PET-OMat-S+D3(BJ) (machine-learned potential) run on Cl6 Cu2 Ge1 (R3̄), on the lattice of Cu2SnCl6 finished: minimum optical phonon frequency ω_min at the Γ point (imaginary modes negative) = 58.91 cm^-1
mBEEF run on Ni2 O4 Pb1 (Fd3̄m) finished: mean density of states in a window of roughly ±0.4 eV centred on EF = 0.219 states/eV per atom, electron spin polarization in an energy window around EF = 81.36 %, largest on-site spin moment = 1.621 μB
rev-vdW-DF2 run on potassium silicide (P3m1) finished: formation energy from the elements = 0.04 eV/atom
MACE-MPA-0+D3(BJ) (machine-learned potential) run on Ge1 Li1 N1 O1 (Pmmn) finished: VRH shear modulus G = 115.2 GPa, Young's modulus (Voigt–Reuss–Hill average) = 271.8 GPa, VRH Poisson's ratio = 0.180, speed of sound (longitudinal, polycrystalline) = 7.584 km s⁻¹, polycrystalline transverse sound velocity = 4.736 km s⁻¹, Debye temperature ΘD from the average sound velocity = 750.7 K
r2SCAN run on Co2 Ga1 Ta1 (Fm3̄m), -3.6% biaxial strain in the (001) plane finished: net magnetization = 0.50 μB per atom
vdW-DF3-opt2 run on Au2 Se3 Si1 (Cmc2₁) (remark: doubtful: it relaxed to a cell whose proportions differ from the given one's by over 8%) finished: calculated VBM–CBM gap = 0.83 eV
PBEsol run on Al1 Ni4 Sc1 (Cmmm) finished: bulk modulus B = 165 GPa
LDA run on Be3 Hg1 Te4 (P4̄3m), +3% biaxial strain in the (110) plane finished: strain energy = 15.25 meV/atom, ⟨σ∥⟩ (tension positive) = 3.278 GPa
PBEsol run on Ag2 Bi2 K2 Na1 Rb1 (Pm) finished: polycrystalline transverse sound velocity = 1.296 km s⁻¹, Debye temperature ΘD from the average sound velocity = 133.4 K
MACE-MPA-0 (machine-learned potential) run on Ag1 Bi3 Se6 (P1̄) finished: minimum optical phonon frequency ω_min at the Γ point (imaginary modes negative) = 22.44 cm^-1
PET-OMat-S (machine-learned potential) run on Al4 Co6 Ti1 Zr1 (I4/mmm) finished: formation energy from the elements = -0.49 eV/atom
HSE06 run on B1 Ga1 Li2 S4 (I4̄) (remark: without LO-TO splitting) finished: highest-frequency Γ mode without LO–TO splitting = 654 cm^-1
LDA run on Pb4SeS2Te (Cmmm) finished: VRH shear modulus G = 33.83 GPa, Young's modulus (Voigt–Reuss–Hill average) = 85.15 GPa, maximum phonon frequency at Γ (simulation cell) = 196.5 cm^-1, VRH Poisson's ratio = 0.259, speed of sound (longitudinal, polycrystalline) = 3.511 km s⁻¹, polycrystalline transverse sound velocity = 2.004 km s⁻¹
PBEsol+SOC run on Nb1 Ti2 (Fd3̄m), on the lattice of NbV2 finished: calculated VBM–CBM gap = 0.00 eV; vs expt.: unstrained Nb1 Ti2 (phase not stated): band gap 0 eV (a metal, no gap)
PBEsol run on Au2 O1 S3 Y2 (Pm) finished: crystal density = 6.810 g/cc, lattice parameter a = 5.889 Å, unit cell dimension b = 3.797 Å, cell parameter along the c axis = 7.464 Å, β (conventional cell) = 92.56 deg
HSE06 run on Sn1 Ti2 (Cmmm) finished: volume per atom = 18.1 A^3/atom; vs expt.: Sn1 Ti2 (P63/mmc): volume 17.81 Å³/atom (diffraction)